First-principles data

When cubic strontium zirconium oxide is calculated with PBE0, the mean atomic volume is 14.2 Å^3/atom. In experiments on SrZrO3 (Pnma), the volume is 13.79 Å³/atom (diffraction). When β-tungsten oxide (W₁₀O₂₉) is calculated with r2SCAN+U, the mean atomic volume is 13.8 Å^3/atom. As measured, W10O29 (P2/m) has a volume of 13.67 Å³/atom (diffraction). We ran DFT (r2SCAN) on Sc5 Se5 Si1 (space group Cm) and found that its mean atomic volume is 22.1 Å^3/atom. We ran r2SCAN+rVV10 on α-germanium monotelluride and found that its mean atomic volume is 27.2 Å^3/atom. In the lab, GeTe (Fm-3m) shows a volume of 26.81 Å³/atom (diffraction). When La2Al7 (space group C2/m) is calculated with DFT (r2SCAN), the mean atomic volume is 21.3 Å^3/atom. When In4Sb2Se9 (space group P-3c1) is calculated with hybrid DFT (HSE06), the mean atomic volume is 26.8 Å^3/atom. We ran r2SCAN+rVV10 on α-AgSbS2 (space group C2/c) and found that its mean atomic volume is 23.2 Å^3/atom. Experiment gives it a volume of 23.17 Å³/atom (diffraction). We ran DFT (r2SCAN) on Pd6AlSe2 (space group I-4m2) and found that its mean atomic volume is 17.4 Å^3/atom. When As1 Be1 P1 Sn1 (space group Cc) is calculated with hybrid DFT (HSE06), the mean atomic volume is 20.9 Å^3/atom. We ran DFT (r2SCAN) on F8 Sr1 Y2 (space group C2/m) and found that its mean atomic volume is 13.2 Å^3/atom. When orthorhombic molybdenum(VI) fluoride is calculated with r2SCAN+rVV10, the mean atomic volume is 13.4 Å^3/atom. Experiment gives it a volume of 14.16 Å³/atom (diffraction). We ran HSEsol on digallium tritelluride (Ga₂Te₃) (space group Cc) and found that its mean atomic volume is 30.6 Å^3/atom. We ran DFT (r2SCAN) on Ir1 Na1 P1 (space group P4/nmm) and found that its mean atomic volume is 17.7 Å^3/atom. When Ca1 N4 Ta2 (space group Cmcm) is calculated with DFT (r2SCAN), the mean atomic volume is 11.9 Å^3/atom. When Tb2Ni2In (space group Cmmm) is calculated with DFT (r2SCAN), the mean atomic volume is 20.3 Å^3/atom. We ran r2SCAN+rVV10 on In4Se3S (space group P63mc) and found that its mean atomic volume is 28.7 Å^3/atom. We ran DFT (r2SCAN) on C1 O1 Y2 (space group R-3m) and found that its mean atomic volume is 15.3 Å^3/atom. When Cu2 Mg1 Se4 Si1 (space group Pmn2₁) is calculated with hybrid DFT (HSE06), the mean atomic volume is 22.3 Å^3/atom. In experiments on it, the volume is 21.98 Å³/atom (293 K, diffraction). When La2 O9 Si1 Ti2 (space group C2/m) is calculated with DFT (r2SCAN), the mean atomic volume is 12.5 Å^3/atom. As measured, it has a volume of 12.42 Å³/atom (diffraction). When BeSiSb2 (space group I-42d) is calculated with DFT (r2SCAN), the mean atomic volume is 24.6 Å^3/atom. We ran DFT (r2SCAN) on N4 Nd2 Pr3 (space group P-3m1) and found that its mean atomic volume is 20.0 Å^3/atom. When Cu3 Fe4 Nd1 O12 (space group Im-3) is calculated with DFT (r2SCAN), the mean atomic volume is 9.8 Å^3/atom. Experiment gives it a volume of 10.06 Å³/atom (100 K, diffraction). We ran DFT (r2SCAN) on Bi1 O1 Sc2 (space group P4/nmm) and found that its mean atomic volume is 20.1 Å^3/atom. We ran DFT (r2SCAN) on Ga3 Th4 Zn1 (space group Imm2) and found that its mean atomic volume is 25.6 Å^3/atom.